Computed values

Task: estimate the r²SCAN result for CsSbB₂O₆ (R3̄c).
Answer: mean atomic volume 14.5 Å^3/atom

Q: What does r2SCAN+rVV10 give for Mg₂SrN₂ (P6₃/mmc)?
A: The mean atomic volume is 14.2 Å^3/atom.

Q: What does r²SCAN give for NiF₃ (R3̄)?
A: The mean atomic volume is 10.6 Å^3/atom.

Task: estimate the r²SCAN result for MgAl3 (Pm-3m).
Answer: mean atomic volume 17.3 Å^3/atom

Task: estimate the r²SCAN result for VMnRu2 (Fm-3m).
Answer: mean atomic volume 13.4 Å^3/atom

Task: estimate the r²SCAN result for Yb2NiAg2Zn4 (Cm).
Answer: mean atomic volume 17.2 Å^3/atom

In the lab, BaAlF5 (P212121) shows a volume of 13.55 Å³/atom (diffraction).
Task: estimate the r²SCAN result for BaAlF5 (P212121).
Answer: mean atomic volume 13.4 Å^3/atom

Q: What does r²SCAN give for NbK₃O₄ (Pmn2₁)?
A: The mean atomic volume is 21.6 Å^3/atom.

Task: estimate the r²SCAN result for PtIrP (F4̄3m).
Answer: mean atomic volume 14.8 Å^3/atom

Q: What does r2SCAN+rVV10 give for Li10AuN3 (Pmmm)?
A: The mean atomic volume is 12.3 Å^3/atom.

Task: estimate the PBE result for Al₄TlAu (P4/mmm).
Answer: mean atomic volume 21.0 Å^3/atom

Q: What does r²SCAN give for AlZnCl₄ (P3̄)?
A: The mean atomic volume is 28.0 Å^3/atom.

Q: What does r2SCAN+rVV10 give for AuBaSb₂ (P4/nmm)?
A: The mean atomic volume is 30.1 Å^3/atom.

Task: estimate the r2SCAN+rVV10 result for TiAgNaF₆ (P312).
Answer: mean atomic volume 13.4 Å^3/atom

Task: estimate the PBE result for MoTi (Fd3̄m).
Answer: mean atomic volume 16.0 Å^3/atom

Measurements on Pb2KCl5 (P21/c) find a volume of 27.44 Å³/atom (diffraction).
Q: What does r2SCAN+rVV10 give for Pb₂KCl₅ (I4/mcm)?
A: The mean atomic volume is 26.8 Å^3/atom.

In experiments on Cu3AsS4 (Pmn21), the volume is 18.37 Å³/atom (diffraction).
Q: What does r²SCAN give for Cu₃AsS₄ (P4̄3m)?
A: The mean atomic volume is 18.3 Å^3/atom.

Task: estimate the r²SCAN result for Au₃V₈Li₂H₇ (I4̄m2).
Answer: mean atomic volume 10.4 Å^3/atom

Task: estimate the rev-vdW-DF2 result for ZnLi₂F₄ (C2/m).
Answer: mean atomic volume 11.7 Å^3/atom

As measured, ScF3 (Pm-3m) has a volume of 16.15 Å³/atom (300 K, diffraction).
Task: estimate the r²SCAN result for ScF3 (P-3c1).
Answer: mean atomic volume 9.8 Å^3/atom

Q: What does r²SCAN give for YPaAl2C3 (Pmn21)?
A: The mean atomic volume is 14.4 Å^3/atom.

Task: estimate the r²SCAN result for BeCoNb₄ (P4/mbm).
Answer: mean atomic volume 15.1 Å^3/atom

Task: estimate the r2SCAN+rVV10 result for SrCdBi2 (I4/mmm).
Answer: mean atomic volume 30.9 Å^3/atom

Task: estimate the r²SCAN result for IrCa₂H₅ (I4mm).
Answer: mean atomic volume 11.8 Å^3/atom

Q: What does r²SCAN give for LaPbO₂Br (Cmcm)?
A: The mean atomic volume is 21.5 Å^3/atom.

Task: estimate the r2SCAN+rVV10 result for BaPb2S3 (P-3m1).
Answer: mean atomic volume 28.3 Å^3/atom

Q: What does optB86b-vdW give for Ge₃As₄ (I4̄2m)?
A: The mean atomic volume is 23.3 Å^3/atom.

Task: estimate the r²SCAN result for YCaH₃F (R3m).
Answer: mean atomic volume 12.6 Å^3/atom

Task: estimate the PBEsol result for Lu₂S (P3̄m1).
Answer: mean atomic volume 22.6 Å^3/atom

Q: What does r²SCAN give for K₂TeSe₂ (Cmc2₁)?
A: The mean atomic volume is 32.5 Å^3/atom.

Task: estimate the r²SCAN result for Ag4TeSeS6 (Cm).
Answer: mean atomic volume 23.2 Å^3/atom

Q: What does r²SCAN give for PbTlAs (P3̄m1)?
A: The mean atomic volume is 28.9 Å^3/atom.